DFT results

When trigonal yttrium oxysulfide is calculated with GW (G0W0@r²SCAN), the calculated band gap is 4.8 eV. When Y2O2S (P-3m1) is measured, the band gap is 4.8 eV. When tetragonal Sr3AlO4F (I4/mcm) is calculated with HSE06, the calculated band gap is 5.9 eV. When cubic IrSbTe (P213) is calculated with HSE06+D3, the calculated band gap is 1.1 eV. We ran r²SCAN on triclinic Sc4Hf3O12 (P-1) and found that its calculated band gap is 4.8 eV. We ran HSE06 on monoclinic HfVO4 (P2/c) and found that its calculated band gap is 2.8 eV. We ran r²SCAN on rhombohedral HfTiN2 (R-3m) and found that its calculated band gap is 0.0 eV. We ran r²SCAN on rhombohedral NaBa3SbO6 (R-3c) and found that its calculated band gap is 3.7 eV. We ran HSE06 on orthorhombic Li4ZnN2 (Immm) and found that its calculated band gap is 1.7 eV.